Calculated properties

orthorhombic nickel monogermanide (100) (Pnma), slab thickness = 8.1 Å by DFT-LDA => density of states within about 0.2 eV of the Fermi level 0.555 states/eV per atom
GeC, neutral C vacancy in a sheet, 32-atom cell by GGA-PBE (remark: doubtful) => ionization potential 4.3 eV
cadmium tin diarsenide (11-20) (R-3m), slab thickness = 8.0 Å by r²SCAN => work function 4.8 eV
rock-salt PbTe (Fm-3m), (110) surface, 9.3 Å film by WC (remark: doubtful: it includes the strain energy of another functional's geometry) => surface energy 0.3 J/m²
MgPbSeTe (R3m) by r²SCAN => formation energy -0.9 eV per atom
S1 Se1 Sn1 (110) (Imma), slab thickness = 13.5 Å by PET-MAD-S 1.6 (machine-learned potential) => surface energy 0.4 J/m²
Ca2 Mn3 O8 (C2/m) by r²SCAN => volume 12 Å³ per atom [measured: volume = 11.53 Å³/atom (diffraction)]
Pb3 S5 Sn2 (010) (C2/m), slab thickness = 5.8 Å by r²SCAN => electron affinity 2.7 eV